Q: What does B3PW91 give for C4H9N5 (space group C2/c) (-1.5% (001) biaxial strain, out-of-plane dimension fixed)?
A: The calculated electronic band gap is 7.26 eV.

Q: What does DFT (r2SCAN) give for Nb2Mo5 (space group R-3m)?
A: The cell volume per atom is 16.3 Å3/atom.

Task: estimate the DFT (PBEsol) result for Al7P4Sb3 (space group R3) (ε_biax = -3% in the (11-20) plane).
Answer: calculated electronic band gap 0.72 eV

Task: estimate the DFT (r2SCAN) result for ordered Fe3Sn0.5Si0.5 (space group P4/mmm) (uniaxial strain ε = +1.2% along [110]).
Answer: net magnetization 1.73 Bohr magnetons per atom

Q: What does LAK give for RuCo (space group Pmma) (lattice parameters set to RuIr values)?
A: The net magnetization is 1.79 Bohr magnetons per atom.

Task: estimate the DFT (PBEsol) result for TaPt2Al3 (space group P4/mmm).
Answer: formation energy -0.72 eV atom⁻¹

Q: What does PBEsol+D3 give for Sr2GeO2S2 (space group C2/m)?
A: The ΘD (elastic) is 372.2 K.

Task: estimate the DFT (r2SCAN) result for NbW (space group Amm2) (uniaxial strain ε = -0.8% along [001]).
Answer: lattice constant a 3.220 Å, unit cell dimension b 4.592 Å, cell length c 13.63 Å, density 13.68 g/cm³, mean NN distance 2.749 Å and distance from niobium to the closest atom in its first coordination shell 2.745 Å

Task: estimate the MS0 result for TiMnFe4 (space group F-43m) (+3.38% [001]/[110] shear strain) (remark: doubtful).
Answer: net magnetization 1.70 Bohr magnetons per atom

Q: What does HISS give for Co5Al4Si (space group P4/mmm) (remark: doubtful)?
A: The spin polarization ratio near the Fermi energy is -0.83 %.

Q: What does r2SCAN+rVV10 give for 2H-molybdenum ditelluride (+6.75% [1-100]/[0001] shear strain)?
A: The mean NN distance is 2.716 Å, the distance from molybdenum to the closest atom in its first coordination shell is 2.716 Å and the maximum first-shell bond length around molybdenum is 2.725 Å.

Task: estimate the r2SCAN+rVV10 result for Pt6Cu2Zn (space group Fmmm).
Answer: cell volume per atom 14.0 Å3/atom

Q: What does DFT (LDA) give for YSc2SiC (space group P4/mmm)?
A: The D(E) averaged from about 0.2 eV below to about 0.2 eV above EF is 0.466 states/eV per atom.

Q: What does vdW-DF give for LaNiPtSn2 (space group P4/nmm) (remark: doubtful: it includes the strain energy of another functional's geometry)?
A: The formation energy is -0.57 eV atom⁻¹.

Q: What does rev-vdW-DF2 give for ordered InTe0.5Se0.5 (space group P3m1)?
A: The formation energy is -0.37 eV atom⁻¹.

Measurements on SiO2 (P42/mnm) find an optical gap of 8.75 eV (single crystal, 290 K, optical absorption threshold).
Task: estimate the GW (G₀W₀@PBEsol) result for low quartz (silica).
Answer: calculated smallest direct gap 9.180 eV